First-principles data

We ran PBE on Al₁₃Os₄ (space group C2/m) (+1.5% uniaxial deformation along [100]) and found that its cell volume per atom is 16 Å³/atom. We ran vdW-DF-cx on Cs₂Au₄CdS₄ (space group Ibam) and found that its cell volume per atom is 27 Å³/atom. We ran PET-OMAD-S+D3(BJ) (machine-learned potential) on ordered In₀.₅Al₀.₅N (space group Pmn2₁) and found that its cell volume per atom is 13 Å³/atom. We ran GFN1-xTB (tight binding) on Co₃NiSi₈ (space group I4/mmm) (-2% equibiaxial strain in (001)) and found that its cell volume per atom is 14 Å³/atom. When Zr₃Si₃N₈ (space group P6̄) (+0.8% equibiaxial strain in (0001)) is calculated with PET-MAD-S 1.6 (machine-learned potential), the cell volume per atom is 14 Å³/atom. When Ta₄MnS₈ (space group P6₃/mmc) (+1.2% equibiaxial strain in (0001)) is calculated with PBE, the cell volume per atom is 19 Å³/atom. When Pb₂BiNbO₆ (space group P4/mmm) (pressurized to 4 GPa) is calculated with PBEsol, the cell volume per atom is 15 Å³/atom. We ran MACE-MPA-0 (machine-learned potential) on FeNi₇ (space group Fm3̄m) and found that its cell volume per atom is 11 Å³/atom. When LaRhGe3 (space group I4mm) (+1.5% biaxial strain in the (110) plane) is calculated with r2SCAN, the cell volume per atom is 20 Å³/atom. We ran r2SCAN on CaTl₃ (space group Pm3̄m) and found that its cell volume per atom is 28 Å³/atom. Measurements on it find a volume of 27.54 Å³/atom (diffraction). When holmium diboride (space group P6/mmm) is calculated with r2SCAN, the cell volume per atom is 12 Å³/atom. Experimentally, it has a volume of 11.85 Å³/atom (diffraction). We ran MACE-MPA-0 (machine-learned potential) on Li₄Au₂AgAl (space group R3̄m) and found that its cell volume per atom is 15 Å³/atom. When Ru3Pt (space group Pmm2) is calculated with LAK, the cell volume per atom is 15 Å³/atom. When V₃Fe₂Si₃ (space group Cmcm) is calculated with PBE, the cell volume per atom is 13 Å³/atom. We ran PET-MAD-S 1.6 (machine-learned potential) on vesignieite (BaH₂Cu₃V₂O₁₀) (space group C2/m) (+2% equibiaxial strain in (010)) and found that its cell volume per atom is 12 Å³/atom. In the lab, unstrained BaH2Cu3V2O10 (C2/m) shows a volume of 11.64 Å³/atom (diffraction). When NaP₂BiSe₆ (space group P2₁) is calculated with MACE-MPA-0 (machine-learned potential), the cell volume per atom is 27 Å³/atom. We ran revPBE on cupric oxide (space group P4₂/mmc) (+1% equibiaxial strain in (001)) and found that its cell volume per atom is 12 Å³/atom. In experiments on unstrained CuO (C2/c), the volume is 10.11 Å³/atom (diffraction). We ran PBE on RuNiSi₄ (space group R3̄m) and found that its cell volume per atom is 14 Å³/atom. When ZrGeSi₄N₈ (space group R3m) (+2% equibiaxial strain in (112̄0)) is calculated with PBE, the cell volume per atom is 10 Å³/atom. When Ag5Cl4Br (space group C2/m) (-3% biaxial strain in the (001) plane) is calculated with MACE-MPA-0 (machine-learned potential), the cell volume per atom is 23 Å³/atom. We ran PBE+U on InMnNb2O8 (space group C2/c) and found that its cell volume per atom is 12 Å³/atom. We ran PBE on Ru2IrCo (space group P3m1) (+2% biaxial strain in the (0001) plane) and found that its cell volume per atom is 14 Å³/atom. When zirconium monochloride (space group R3̄m) is calculated with PBE+D3(BJ), the cell volume per atom is 22 Å³/atom. Experiment gives it a volume of 22.37 Å³/atom (diffraction). When Nb₂O₃Se (space group P3m1) (+3% equibiaxial strain in (0001)) is calculated with PBE+D3(BJ), the cell volume per atom is 15 Å³/atom.